Calculated properties

trigonal HMgPRa (P3m1), (0001) biaxial strain, ε = -1% by HSEsol → computed min. direct gap 3.027 eV, energy difference ΔE with respect to the unstrained lattice 1.972 meV per atom, avg. in-plane stress (+ = tension) -1.246 GPa
SrMgNI (P-3m1) by DFT-PBEsol → computed min. direct gap 1.208 eV
gahnite (Al2O4Zn), (001) biaxial strain, ε = -1.5% by DFT-HSE06 → computed min. direct gap 6.095 eV
MgZnI3Br (P1) by rVV10 → computed min. direct gap 2.903 eV
rhombohedral Cd4MgS5 (R3m), (11-20) biaxial strain, ε = -3.6% by DFT-PBEsol → computed min. direct gap 1.198 eV
trigonal Cd2MgO3 (P-3m1) by LAK → computed min. direct gap 1.464 eV
rhombohedral Cd4HgSe5 (R3m) by DFT-HSE06 → computed min. direct gap 0.939 eV
rhombohedral Br6KSr2Tl (R3) by B3PW91 → computed min. direct gap 5.643 eV
orthorhombic Al2GaN4Sc (Pmm2) by WC → computed min. direct gap 2.574 eV
PbTe (P63/mmc) by DFT-HSE06 → computed min. direct gap 0.520 eV; vs experiment: PbTe (rocksalt, Fm-3m): smallest direct gap 0.32 eV (300 K, direct)
beta-cristobalite O2Si (I-42d) by DFT-HSE06 → computed min. direct gap 7.596 eV; vs experiment: O2Si (P42/mnm): optical gap 8.75 eV (single crystal, 290 K, optical absorption threshold)
monoclinic O2Sn (P21) by DFT-HSE06 → computed min. direct gap 3.768 eV; vs experiment: O2Sn (P42/mnm): band gap 3.6 eV (0 K)